Fe3Co2O5 [R-3m]
functional: PBEsol
net magnetic moment μ: 1.79 Bohr magnetons per atom

K3Ca2SbO6 [Fddd], uniaxial ε_[010] = -3.6%, ε_⊥ = 0
functional: MACE-MPA-0+D3(BJ) (machine-learned potential)
E_strained − E_unstrained: 10.24 meV atom⁻¹
uniaxial stress σ (positive in tension): -6.555 GPa

ordered W0.75Mo0.25O3 [Amm2], under uniaxial strain of -2.4% in the [010] direction
functional: PET-MAD-S 1.6 (machine-learned potential)
E_strained − E_unstrained: 5.360 meV atom⁻¹
uniaxial stress σ (positive in tension): -5.101 GPa

WMoCSi [P3m1]
functional: PBE
heat of formation: -0.06 eV per atom

CdI2 (cadmium(II) iodide), 2D slab, biaxial in-plane strain ε = +1.5%
functional: SevenNet-0 (machine-learned potential)
lowest zone-center optical phonon frequency (negative if imaginary): 43.23 1/cm

Mo3SnS8 [P-6m2], (0001) in-plane biaxial strain of +1%
functional: r2SCAN+D3(BJ)
E_strained − E_unstrained: 2.959 meV atom⁻¹
avg. in-plane stress (+ = tension): 2.635 GPa

PdTe2 (palladium ditelluride), 2D slab, biaxial in-plane strain ε = -2%
functional: r2SCAN
remark: without LO-TO splitting
ω_max(Γ): 222 1/cm

NbMo3S8 [Imm2], +1% biaxial strain parallel to (001), zero out-of-plane strain
functional: GFN1-xTB (tight binding)
calculated band gap: 0.00 eV

K4PtNi [R-3m], under uniaxial strain of -1% in the [1-100] direction
functional: PBEsol
E_strained − E_unstrained: 0.152 meV atom⁻¹
uniaxial stress σ (positive in tension): -0.132 GPa

Pb2ZrSnO6 [Pmm2]
functional: MACE-MPA-0 (machine-learned potential)
atomic volume: 14.7 Å³ per atom

SnMgSeTe [R3m]
functional: LDA
heat of formation: -0.70 eV per atom

alpha-gallia, under uniaxial strain of +2% in the [0001] direction
functional: AM05
hole effective mass (harmonic mean over directions): 1.296 m0

ordered Sn0.125Si0.875 [Cm], under uniaxial strain of +3% in the [100] direction
functional: PBEsol
atomic volume: 21.9 Å³ per atom

YNbO4 (yttrium orthoniobate) [I-4m2], under 8 GPa
functional: mBJ
calculated band gap: 2.77 eV
experiment: YNbO4 (monoclinic fergusonite, C2/c) at ambient pressure: band gap 4.55 eV (powder, UV-vis diffuse reflectance)

YMn2O4 [C2/c]
functional: PBE
remark: not the ground state
net magnetic moment μ: 1.29 Bohr magnetons per atom

ordered Sc0.625Al0.375N [P2/m]
functional: optB88-vdW
remark: doubtful: it includes the strain energy of another functional's geometry
energy difference ΔE with respect to the Pm arrangement having 33% dissimilar-atom pairs: 5.352 meV atom⁻¹

MnFePdNi5 [Immm]
functional: MACE-MPA-0 (machine-learned potential)
remark: without LO-TO splitting
ω_max(Γ): 293 1/cm

CsCuO2 [Cmcm], (001) in-plane biaxial strain of +1.5%
functional: PBEsol
remark: doubtful
static dielectric constant: 7.6

MoSTe [R3m], under 1 GPa
functional: PET-OMAD-S+D3(BJ) (machine-learned potential)
atomic volume: 18.8 Å³ per atom

InGa2PAs2 [Imm2]
functional: PBE
G_H: 37.09 GPa
Young's modulus (Voigt–Reuss–Hill average): 92.39 GPa
ν_VRH: 0.246
estimated Vickers hardness (empirical correlation): 5.600 GPa
polycrystalline longitudinal elastic wave velocity v_l: 4.734 km/s

ordered Si1.5Ge0.5C [P3m1], under 2 GPa
functional: PBEsol
unit-cell edge length a: 3.189 Å
unit-cell edge length c: 8.728 Å
volumetric mass density: 3.909 g cm⁻³
average nearest-neighbor distance: 1.970 Å

CuZn2GaS4 [I-42m]
functional: r2SCAN
static dielectric constant: 9.0

SrAl2ZrO6 [P4/mmm]
functional: PBE
hole effective mass (harmonic mean over directions): 0.772 m0

BaSrZr2O6 [Amm2]
functional: HSE06
calculated band gap: 4.83 eV

Cu (copper)
functional: CHGNet 0.3.0 (machine-learned potential)
atomic volume: 11.8 Å³ per atom
experiment: volume 11.58 Å³/atom (diffraction)

Sc3TaO7 [C2221], +1.6% biaxial strain parallel to (010), zero out-of-plane strain
functional: mBJ
m_e*: 1.59 m0

YTaO4 [I-4m2]
functional: PBE
atomic volume: 15.0 Å³ per atom
experiment: YTaO4 (P2/c): volume 12.25 Å³/atom (diffraction)

hübnerite (manganese(II) tungstate), spin-unpolarized
functional: PBEsol
energy relative to the FM-initialized state: 1002 meV per Mn atom

Nb3MoS8 [Cm], (100) in-plane biaxial strain of -2.4%
functional: PBE
electronic DOS in a window of about ±0.4 eV centered on the Fermi energy: 0.502 states/eV per atom

ScBa2NbO6 [Amm2], lattice fixed to that of ScPb2NbO6
functional: r2SCAN
remark: doubtful
m_e*: 1.85 m0

RbAgI2 [P-3m1], at 2 GPa
functional: r2SCAN
lowest zone-center optical phonon frequency (negative if imaginary): 56.39 1/cm

ZnCdW2O8 [P2], uniaxial ε_[100] = +1.6%, ε_⊥ = 0
functional: PBE
remark: doubtful
m_e*: 1.66 m0